DFT results

With HSE06 hybrid DFT, we obtain for Ba2InO3F in P4/nmm a calculated bandgap of 3.62 eV. Experimentally, it has a band gap of 4.28 eV (powder, diffuse reflectance). With HSE06 hybrid DFT, we obtain for Li2PtF6 in P42/mnm a calculated bandgap of 4.82 eV. Calculations on Co3V2O8 in Cmce with r2SCAN meta-GGA yield a calculated bandgap of 1.10 eV. With G0W0 with spin-orbit coupling, we obtain for alacranite (As8S9) in P2/c a calculated bandgap of 2.84 eV. With G0W0 with spin-orbit coupling, we obtain for ordered Hg0.2Cd0.8O in R-3m a calculated bandgap of 1.05 eV. With G0W0 with spin-orbit coupling, we obtain for GaSnS3 in P-31m a calculated bandgap of 0.86 eV. Calculations on Ba2CuScO4 in P4/mmm with r2SCAN+U yield a calculated bandgap of 2.67 eV. With DD-RSH-CAM with spin-orbit coupling, we obtain for Ba2SiTe4 in P21/m a calculated bandgap of 2.02 eV. Calculations on Ba4SrSn11O16 in Pm with r2SCANh yield a calculated bandgap of 2.80 eV. With HSE06 hybrid DFT, we obtain for AlGeTe in R-3m a calculated bandgap of 1.30 eV. With r2SCANh, we obtain for Sr8Cu8BrF31 in Cm a calculated bandgap of 3.23 eV. Calculations on ReP4 in P-1 with HSE06 hybrid DFT yield a calculated bandgap of 0.37 eV. With HSE06 hybrid DFT, we obtain for Cu2MgSiSe3S in Pmn21 a calculated bandgap of 2.43 eV. With HSE06 hybrid DFT, we obtain for ZnHf(BO3)2 in R-3 a calculated bandgap of 6.57 eV. Calculations on ordered SnTe0.75Se0.25 in P2/c with HSE06 hybrid DFT yield a calculated bandgap of 0.00 eV. With HSE06 hybrid DFT, we obtain for Ag8Zn3Sc4TiF28 in Pm a calculated bandgap of 1.10 eV.